How well do first-principles methods describe HgSb4S8 (C2/c)?

### Static dielectric constant
| source | value | notes |
|---|---|---|
| DFT-LDA | 79.5 | calculated |
| DFT (PBE) | 111 | calculated |
| r²SCAN+rVV10 | 116 | calculated |
| PBE+D3 | 91.7 | calculated |
| r²SCAN+D3 | 98.2 | calculated |
| revPBE+D3 | 70.1 | calculated |
| r²SCAN+D4 | 71.2 | calculated |
| DFT (PBEsol) | 87.9 | calculated |
| r2SCAN meta-GGA | 30.6 | calculated |
| measured | 27 | livingstonite, single crystal, in the basal plane, 295 K, at microwave frequency, natural crystal, microwave dielectric spectroscopy |
| measured | 105 | livingstonite, along c, 295 K, at 10 GHz, varies 90-125 between specimens |

### Density
| source | value | notes |
|---|---|---|
| r²SCAN+rVV10 | 5 g/cm³ | calculated |
| measured | 5 g/cm³ | livingstonite |
| measured | 4.88 g/cm³ | livingstonite, synthetic |
| measured | 4.8 g/cm³ | livingstonite |
| measured | 4.89 g/cm³ | livingstonite, X-ray density, X-ray diffraction |

### Electronic dielectric constant
| source | value | notes |
|---|---|---|
| DFT-LDA | 14.3 | calculated |
| PBE+D3 | 12.9 | calculated |
| r²SCAN+rVV10 with independent particles and HSE06's gap, on the r²SCAN+rVV10 structure | 10.3 | calculated |
| DFT (PBE) | 10.4 | calculated |
| r²SCAN, on the r²SCAN+rVV10 structure | 10.2 | calculated |
| r²SCAN+D3 | 10.2 | calculated |
| DFT (PBEsol) | 13.2 | calculated |
| revPBE+D3 | 13.6 | calculated |
| r2SCAN meta-GGA | 8.83 | calculated |
| PBE0 | 6.92 | calculated |
| r²SCAN+rVV10 shifted to the HSE06 gap | 10.3 | calculated |
| r²SCAN, on the r²SCAN+D4 structure | 9.9 | calculated |
| measured | 7 | livingstonite, 295 K |

### Volume
| source | value | notes |
|---|---|---|
| PBE0 | 26.44 Å³/atom | calculated |
| DFT-LDA | 22.29 Å³/atom | calculated |
| LAK | 28.54 Å³/atom | calculated |
| r²SCAN+D3 | 24.06 Å³/atom | calculated |
| DFT (PBEsol) | 23.14 Å³/atom | calculated |
| r²SCAN+rVV10 | 24.09 Å³/atom | calculated |
| r²SCAN0 | 26.33 Å³/atom | calculated |
| r2SCAN meta-GGA | 25.41 Å³/atom | calculated |
| vdW-DF-cx | 23.29 Å³/atom | calculated |
| HSE06 hybrid DFT | 26.05 Å³/atom | calculated |
| DFT (PBE) | 25.78 Å³/atom | calculated |
| vdW-DF3-opt2 | 23.76 Å³/atom | calculated |
| optB88-vdW | 24.61 Å³/atom | calculated |
| MS2 | 24.45 Å³/atom | calculated |
| measured | 24.06 Å³/atom | diffraction |
| measured | 24.64 Å³/atom | diffraction |
| measured | 24.23 Å³/atom | diffraction |

### Band gap
| source | value | notes |
|---|---|---|
| optB86b-vdW | 0.95 eV | calculated |
| DFT (PBEsol) | 0.86 eV | calculated |
| LAK, on the r²SCAN+rVV10 structure | 1.58 eV | calculated |
| DFT-LDA | 0.75 eV | calculated |
| r2SCAN meta-GGA | 1.50 eV | calculated |
| SCAN | 1.27 eV | calculated |
| HSE06 hybrid DFT | 1.73 eV | calculated |
| DFT (PBE) | 1.13 eV | calculated |
| LAK | 2.06 eV | calculated |
| G0W0@HSE06, on the r²SCAN+rVV10 structure | 1.90 eV | calculated |
| PBE0 | 2.91 eV | calculated |
| PBE+D3 | 0.91 eV | calculated |
| TASK, on the r²SCAN+rVV10 structure | 1.80 eV | calculated |
| PBE0, on the r²SCAN+rVV10 structure | 2.36 eV | calculated |
| measured | 1.68 eV | - |
| measured | 1.6 eV | 295 K, p-type |